DFT results

[HSEsol] Hg₇Zn₂₄SnSe₃₂ (Cm): enthalpy of formation = -0.70 eV per atom
[r2SCAN+rVV10] YAgW2O8 (C2/m): enthalpy of formation = -2.51 eV per atom
[r2SCAN+U] BaAg₂O₄ (I4₁/a): enthalpy of formation = -1.16 eV per atom
[r2SCAN+rVV10] Zn₂GeSiAs₄ (I4̄): enthalpy of formation = -0.24 eV per atom
[vdW-DF3-opt2] TaTe5 (Cmcm): enthalpy of formation = -0.14 eV per atom
[DFT (PBEsol)] CuAsO₄ (C2/c): enthalpy of formation = -0.88 eV per atom
[DFT (PBEsol)] Zr8Ge7MoO32 (I-4): enthalpy of formation = -2.63 eV per atom
[r2SCAN+rVV10] CaIrO3-type Al₂O₃ (Cmcm): enthalpy of formation = -3.08 eV per atom; vs expt.: Al2O3 (rhombohedral, R-3c): formation enthalpy -1675.7 kJ/mol (298 K)
[r2SCAN+rVV10] Al₂GeI₈ (C2/m): enthalpy of formation = -0.62 eV per atom
[HSE06+D3] Ag₂CdSiSe₃S (Cm): enthalpy of formation = -0.44 eV per atom
[r2SCAN meta-GGA] ScMg₂Cu (Cmcm): enthalpy of formation = -0.11 eV per atom
[r2SCAN meta-GGA] Ti3GaC4 (Pm-3m): enthalpy of formation = -0.31 eV per atom
[r2SCAN+rVV10] Al₂S₃ (R3̄c): enthalpy of formation = -1.24 eV per atom; vs expt.: Al2S3 (P61): formation enthalpy -724 kJ/mol (single crystal, 298 K)
[r2SCAN meta-GGA] Pd3AuSn2 (P-3m1): enthalpy of formation = -0.39 eV per atom
[r2SCAN+rVV10] Rb2Hf3Te6 (C2/m): enthalpy of formation = -1.07 eV per atom
[r2SCAN+rVV10] LiSn3Te4 (I4/mmm): enthalpy of formation = -0.42 eV per atom
[r2SCAN+rVV10] K₂Sc₂Bi₂S (I4/mmm): enthalpy of formation = -1.15 eV per atom
[r2SCAN+rVV10] K₂Zn₃SiAs₄ (C222): enthalpy of formation = -0.44 eV per atom
[r2SCAN+D4] CuTa₂S₄ (P3m1): enthalpy of formation = -1.07 eV per atom
[r2SCAN+U] Cs₃CaCu₄(SO₄)₈ (P1): enthalpy of formation = -1.56 eV per atom
[r2SCAN meta-GGA] V6SiC4 (P63/mmc): enthalpy of formation = -0.58 eV per atom
[HSE06 hybrid DFT] AlSb: enthalpy of formation = -0.29 eV per atom; vs expt.: formation enthalpy -50.4 kJ/mol (298 K, tabulated standard enthalpy)
[r2SCAN+rVV10] Mg₃InN (Pm3̄m): enthalpy of formation = -0.45 eV per atom
[r2SCAN0] Ca₂₆ZnO₂₇ (Fm3̄m): enthalpy of formation = -3.14 eV per atom
[r2SCAN meta-GGA] pyrochlore Tl₂Mn₂O₇: enthalpy of formation = -1.47 eV per atom
[r2SCAN meta-GGA] Cs₈Cd₇In₈CrF₄₈ (P1): enthalpy of formation = -2.80 eV per atom
[DFT (PBEsol)] Fe₆Si₂B (P6̄2m): enthalpy of formation = -0.39 eV per atom
[OFR2] L12 MnNi₃: enthalpy of formation = -0.14 eV per atom
[HSEsol] pyrochlore Lu₂Ti₂O₇: enthalpy of formation = -3.55 eV per atom
[r2SCAN+rVV10] Lu₂AsTe (R3̄m): enthalpy of formation = -1.59 eV per atom
[r2SCAN meta-GGA] α-Sm₂S₃: enthalpy of formation = -2.40 eV per atom; vs expt.: Sm2S3 (phase not stated): formation enthalpy -1058 kJ/mol (298.15 K)
[HSE06 hybrid DFT] Na₈Tl₇Ni₈(BF₄)F₄₄ (P1): enthalpy of formation = -2.34 eV per atom